Computed values

- Sc2Se2O6ClF in Pm: DFT (r2SCAN) electron effective mass 1.98 m₀
- AlB2-type MgB2: hybrid DFT (HSE06) V/N 10 Å³ per atom; vs observed: volume 9.68 Å³/atom (diffraction)
- Ca2Y2AgAuTe6 in Amm2, +2% equibiaxial strain in (001): DFT-PBEsol (remark: without LO-TO splitting) ω_max(Γ) 175 cm^-1
- ordered AlAs0.2Sb0.8 in R3m, P = 6 GPa: GAM (remark: without LO-TO splitting) ω_max(Γ) 360 cm^-1
- Ge2TiNbO6 in R3: hybrid DFT (HSE06) (remark: doubtful: a missing or small moment may come from starting with too little spin, or none) DOS near EF (about ±0.2 eV) 0.362 states/eV per atom
- LaFeGe3 in I4mm, -1.5% biaxial strain in the (001) plane: SevenNet-0 (machine-learned potential) lowest Γ-point phonon frequency excluding acoustic modes (imaginary reported as negative) 82.23 cm^-1
- K2Na4BiAs in Pmm2: DFT-PBEsol V/N 32 Å³ per atom
- ordered Sn0.125Si0.875 in Cm, -0.8% equibiaxial strain in (001): PET-OMat-S (machine-learned potential) (remark: without LO-TO splitting) ω_max(Γ) 501 cm^-1
- silver aluminum sulfide AgAlS2 in P3m1, -0.5% equibiaxial strain in (10-10): SCAN+rVV10 V/N 18 Å³ per atom; vs observed: unstrained AgAlS2 (P3m1): volume 18.14 Å³/atom (diffraction)
- ordered InP0.75As0.25 in R3m: DFT (r2SCAN) theoretical band-gap energy 0.7 eV
- ordered AlTe0.5Se0.25S0.25 in R3m: r2SCAN+rVV10 hole effective mass (harmonic mean over directions) 0.465 m₀
- potassium tantalum oxide KTaO3 in Pm-3m, uniaxially strained by +2.4% along [001]: DFT-PBEsol theoretical band-gap energy 2.1 eV; vs observed: unstrained KTaO3 (Pm-3m): band gap 3.5 eV (powder, diffuse reflectance)
- Au: HSE12s theoretical band-gap energy 0.0 eV; vs observed: band gap 0 eV (a metal, no gap)
- ordered In0.75Ga0.25Sb0.25As0.75 in Amm2: SG4 lowest Γ-point phonon frequency excluding acoustic modes (imaginary reported as negative) 37.16 cm^-1
- BaAgCuZn intermetallic in R3m: DFT (r2SCAN) product of resistivity and electron mean free path along the c direction 30.25 10⁻¹⁶ Ω m²
- titanium zirconium germanide TiZrGe in Ima2: r2SCAN+D3(BJ) heat of formation -0.7 eV atom⁻¹
- dhcp Pd: MACE-MPA-0 (machine-learned potential) V/N 16 Å³ per atom; vs observed: Pd (Fm-3m): volume 14.75 Å³/atom (diffraction)
- Sb2O3 in P31c: hybrid DFT (HSE06) theoretical minimum vertical band gap 3.104 eV; vs observed: Sb2O3 (Pccn): optical gap 3.32 eV (taking the transition as direct, at an unstated temperature, by diffuse reflectance, on a powder)
- Ba2LuO3F in P4/nmm: hybrid DFT (HSE06) lowest Γ-point phonon frequency excluding acoustic modes (imaginary reported as negative) 38.89 cm^-1
- HfZr2SeS5 in Cm: r2SCAN+D3(BJ) mass per unit volume 4.786 g/cm3, average nearest-neighbor distance 2.558 Å, lattice constant a 6.368 Å, b 11.03 Å, unit-cell parameter c 5.932 Å, interaxial angle β in the conventional cell 90.09 degrees
- Cu2Ga3 in P-3m1: PET-OMAD-S (machine-learned potential) bulk modulus 84 GPa
- Co2NiSn3 in C2/m, on the lattice of Co2NiAl3: DFT (r2SCAN) DOS near EF (about ±0.2 eV) 0.487 states/eV per atom
- Zn3Sc2Os intermetallic in P4/mmm: DFT-PBEsol (remark: without LO-TO splitting) ω_max(Γ) 321 cm^-1
- SrAgNiZn intermetallic in R3m: PBEsol+DMFT theoretical band-gap energy 0.0 eV